Calculated properties

compound, space group, case, theory, result, experimental value
tetragonal In₂KCSb, #99, (001)-plane biaxial strain: +1.5%, r2SCAN meta-GGA, unit cell dimension a 4.673 Å; lattice constant c 6.534 Å; calculated density 4.685 g cm⁻³; average nearest-neighbor distance ⟨dNN⟩ 2.607 Å; shortest bond length from In to its first coordination sphere 2.364 Å; longest In bond length in the first coordination shell 2.364 Å, -
cubic NiSi₂, #225, (001)-plane biaxial strain: +2.4%, DFT-LDA, volume 13.0 Å³/atom, unstrained NiSi2 (Fm-3m): volume = 13.17 Å³/atom (diffraction)
trigonal Al₄ScBN₆, #156, -, SevenNet-l3i5 (machine-learned potential), volume 10.6 Å³/atom, -
monoclinic Sn₃S₂Se₄, #12, (100)-plane biaxial strain: +1%, PBE+D3(BJ), unit cell dimension a 13.45 Å; b 3.820 Å; lattice constant c 8.949 Å; calculated density 5.486 g cm⁻³; average nearest-neighbor distance ⟨dNN⟩ 2.651 Å; shortest bond length from Sn to its first coordination sphere 2.598 Å, -